Computed values

LDA run on BaCaAg₂Zn₂ intermetallic (#164), (11-20)-oriented surface, 9.3-Å-thick slab (remark: doubtful: it includes the strain energy of another functional's geometry) finished: γ_surf = 0.78 J m⁻²
PET-MAD-S 1.6 (machine-learned potential) run on hafnium zirconium molybdenum silicide (HfZr₃Mo₂Si₄) (#38) finished: V/N = 16.9 Å^3/atom
LDA run on TaRh₂ intermetallic (#65), (010)-oriented surface, 6.0-Å-thick slab (remark: doubtful: it includes the strain energy of another functional's geometry) finished: γ_surf = 3.13 J m⁻²
r2SCAN run on zircon-type bismuth orthovanadate, substitutional Co impurity at the Bi site (Co_Bi), substitution level 1/8 (remark: doubtful: the result may have an error that comes from the set-up or the analysis) finished: mean dopant-site bond length (CN = 8) = 2.308 Å
HSE06 run on Ti₃V intermetallic (#63), (110)-oriented surface, 10.8-Å-thick slab finished: work function Φ = 3.26 eV
HSE06 run on CaNiN (P42/mmc), Mg substituting for Ni, 1 in 8 (remark: doubtful: it includes the strain energy of another functional's geometry) finished: substitution energy = -2.26 eV
OFR2 run on strontium silver copper germanide (SrAgCuGe₂) (#119) finished: mean density of states in a window of roughly ±0.4 eV centred on EF = 0.336 states/eV per atom
r2SCAN run on HfTi₅C₃N₃ (#99), neutral vacant C site (VC) (site 3 of 3), 48-atom simulation cell finished: avg. 1NN radial relaxation around the defect (+ outward, − inward) = 0.049 Å, maximum change in position of a host atom = 0.124 Å
optPBE-vdW run on Y2V2O7 (C2/m), (110) surface, 16.0 Å film (remark: doubtful: it includes the strain energy of another functional's geometry) finished: γ_surf = 1.05 J m⁻²
PBEsol run on Ag4AlGa3Te8 (P1) finished: mh* (harmonic average over directions) = 0.627 m_0, mixing enthalpy with respect to P21/c AgGaTe₂ and P21/c AgAlTe₂ = 0.620 meV atom⁻¹
r2SCAN run on scandium indium telluride (Sc₁₀In₃Te₃) (#189), substitutional Al impurity at the In site (AlIn), substitution level 1/6 finished: substitution energy = 0.24 eV
PBEsol run on potassium lead iridium hydride (KPbIrH₆) (#156), substitutional Sn impurity at the Ir site (SnIr), with 12.5% tin finished: computed width of the largest electronic gap close to EF = 1.143 eV, computed energy of the lowest unoccupied state relative to the highest occupied state = 0.000 eV
LDA run on Pb3TeSeBr2 (P-1) finished: computed band gap = 0.96 eV
MS-PBEl run on RbKAuSb (P21/m), neutral Au-on-K antisite, 32-atom cell finished: computed width of the largest electronic gap close to EF = 1.157 eV, computed energy of the lowest unoccupied state relative to the highest occupied state = 1.157 eV
HISS run on Cd₂Hg₂STe₃ (#8) finished: computed direct band gap = 0.592 eV
r2SCAN run on Zr₂CoNi intermetallic (#11), (010)-oriented surface, 6.0-Å-thick slab finished: γ_surf = 2.09 J m⁻²
PBEsol run on MgZn₇SSe₇ (#8), neutral vacant Zn site (VZn) (site 4 of 5), 32-atom simulation cell (remark: doubtful) finished: total spin moment ms of the cell = 0.339 Bohr magnetons, maximum local spin moment = 0.059 Bohr magnetons
r2SCAN run on Au₂Bi₃ intermetallic (#194), neutral vacant Bi site (VBi) (6-fold site), Au-rich environment, 30 atoms per supercell finished: formation energy E_f = 0.86 eV
r2SCAN run on TaSn₂S₂Se₄ (#156), neutral vacant Se site (VSe) (site 3 of 4), 36-atom simulation cell finished: mean density of states in a window of roughly ±0.4 eV centred on EF = 0.265 states/eV per atom
PBEsol run on yttrium copper silicide (YCuSi) (#194) finished: V/N = 18.0 Å^3/atom [observed: volume = 18.49 Å³/atom (diffraction)]
BEEF-vdW run on L12 Cu₃Zn, substitutional Li impurity at the Cu site (LiCu), substitution level 1/24 (remark: doubtful: it includes the strain energy of another functional's geometry) finished: substitution energy = -0.33 eV
PBEsol run on Co₈BC₃ (#12) (remark: doubtful: it relaxed to a cell whose proportions differ from the given one's by over 8%) finished: net magnetic moment μ = 0.06 μB per atom
HSE06+D3(BJ) run on vanadium titanium molybdenum sulfide (V₂TiMoS₈) (#25), substitutional Cd impurity at the vanadium site (Cd_V) (site 2 of 2), substitution level 1/4 finished: mean density of states in a window of roughly ±0.4 eV centred on EF = 0.182 states/eV per atom, spin polarization near the Fermi level = 49.57 %, total spin moment ms of the cell = 5.543 Bohr magnetons, maximum local spin moment = 1.045 Bohr magnetons
PBEsol run on titanium silicide (Ti₂Si₃) (#194), substitutional Mn impurity at the Ti site (MnTi), substitution level 1/16 finished: mean density of states in a window of roughly ±0.4 eV centred on EF = 0.570 states/eV per atom, spin polarization near the Fermi level = 0.34 %, total spin moment ms of the cell = 1.979 Bohr magnetons, maximum local spin moment = 1.732 Bohr magnetons
HSE06 run on TaRu₂ intermetallic (#141) finished: mean density of states in a window of roughly ±0.4 eV centred on EF = 0.716 states/eV per atom
GAM run on MoNi₂ intermetallic (#191), (10-10)-oriented surface, 10.5-Å-thick slab finished: work function Φ = 4.66 eV
HSE06+D3(BJ) run on InGa5Te4S2 (Cm) finished: electron effective mass m* = 0.37 m_0
PBEsol run on Na2ThP2 (P-3m1), (11-20) surface, 10.9 Å film finished: γ_surf = 0.90 J m⁻²
PBEsol run on manganese tin carbide (Mn₃SnC) (#63) finished: V/N = 12.3 Å^3/atom
PBEsol run on LiLuC₂O₆ (#148) finished: computed width of the largest electronic gap close to EF = 4.460 eV, computed energy of the lowest unoccupied state relative to the highest occupied state = 4.460 eV
OFR2 run on francium silver fluoride (FrAgF₅) (#12) finished: computed band gap = 0.00 eV
HSE06 run on indium gallium phosphide (In₂GaP₃) (#31), neutral native P interstitial (Pᵢ), 24-atom simulation cell finished: computed width of the largest electronic gap close to EF = 0.481 eV, computed energy of the lowest unoccupied state relative to the highest occupied state = 0.000 eV